DFT results

MACE-MPA-0 (machine-learned potential) gives PbTiBa₂O₆ (space group P4/mmm) an E_form of -2.5 eV atom⁻¹. MACE-MPA-0 (machine-learned potential) predicts that NbTi3O8 (space group Cm) (remark: without LO-TO splitting) has a maximum zone-center phonon frequency (no LO-TO splitting) of 706 1/cm. PBEsol gives CuCoGeSi (space group Pm) (+0.8% [010] uniaxial strain) an electronic DOS in a window of about ±0.2 eV centered on the Fermi energy of 0.349 states/eV per atom, an E_strain of 0.316 meV per atom and an axial stress under uniaxial loading (tensile positive) of 0.802 GPa. MS2 predicts that ZrGeSi₂O₈ (space group C2/m) has a directional harmonic mean hole mass ⟨1/m_h*⟩⁻¹ of 1.510 m₀. PET-OMAD-S (machine-learned potential) gives GaAl6BN8 (space group P-42m) an elastic stiffness c44 of 170.9 GPa, a VRH Poisson's ratio of 0.252, a Vickers hardness H_V from an empirical formula of 18.69 GPa, a speed of sound (longitudinal, polycrystalline) of 10.05 km/s, a polycrystalline transverse sound velocity of 5.784 km/s and a Debye temperature from elastic constants of 889.3 K. r²SCAN predicts that lacunar spinel AlMo₄S₈ (space group F4̄3m) (pressure: 1.5 GPa) has a unit cell dimension a of 9.730 angstrom, a ρ_calc of 4.811 g/cm^3, an average nearest-neighbour interatomic distance of 2.306 angstrom, a minimum first-shell coordination distance d_min of S of 2.256 angstrom, a longest S–neighbour distance in the first coordination sphere of 2.337 angstrom and a relative volume variation of -1.444 %. Experimentally, AlMo4S8 (F-43m) at ambient pressure has a = 9.719 Å (diffraction). MACE-MPA-0 (machine-learned potential) gives tetragonal NbAgO₃ (+2% isotropic strain within the (001) plane) a mean atomic volume of 13 Å3/atom. When unstrained NbAgO3 (Pbcm) is measured, the volume is 12.15 Å³/atom (292 K, diffraction). PBE predicts that an ultrathin sheet of CrWO₆ has a calculated band-gap energy of 0.9 eV.